{"formula": "ordered Mo₀.₂₅W₀.₇₅Te₂", "sg": "No. 6", "xc": "r²SCAN+D3(BJ)", "volume [Å³/atom]": 26.0}
{"formula": "NbPtGe", "sg": "No. 187", "xc": "SevenNet-l3i5 (machine-learned potential)", "volume [Å³/atom]": 16.6}
{"formula": "ZrW₂MoN₂", "sg": "No. 99", "xc": "PET-MAD-S 1.6 (machine-learned potential)", "volume [Å³/atom]": 12.8}
{"formula": "ordered BeSn₀.₅Si₀.₅Sb₂", "sg": "No. 82", "xc": "DFT (PBEsol)", "volume [Å³/atom]": 25.9}
{"formula": "FrAlGe", "sg": "No. 129", "xc": "PET-MAD-S 1.6 (machine-learned potential)", "remark": "doubtful: it relaxed to a cell whose proportions differ from the given one's by over 8%", "volume [Å³/atom]": 35.8}
{"formula": "okayamalite (Ca₂B₂SiO₇)", "xc": "DFT (PBEsol)", "volume [Å³/atom]": 10.0, "measured": "volume 10.19 Å³/atom (diffraction)"}
{"formula": "Nb6WPt", "sg": "I4/mmm", "xc": "DFT (r2SCAN)", "volume [Å³/atom]": 17.3}
{"formula": "Li₃Ba₂TaN₄", "sg": "No. 15", "xc": "hybrid DFT (HSE06)", "volume [Å³/atom]": 15.3}
{"formula": "Hg₂SiS₄", "sg": "No. 121", "xc": "DFT (r2SCAN)", "volume [Å³/atom]": 24.9}
{"formula": "Ti₂Te₃", "sg": "No. 12", "xc": "DFT (r2SCAN)", "volume [Å³/atom]": 25.4}
{"formula": "ScZr4Cu", "sg": "P4/mmm", "xc": "PET-MAD-S 1.6 (machine-learned potential)", "volume [Å³/atom]": 21.7}
{"formula": "GeSc₂Te₄", "sg": "No. 119", "xc": "DFT (PBEsol)", "remark": "doubtful: it relaxed to a cell whose proportions differ from the given one's by over 8%", "volume [Å³/atom]": 28.0}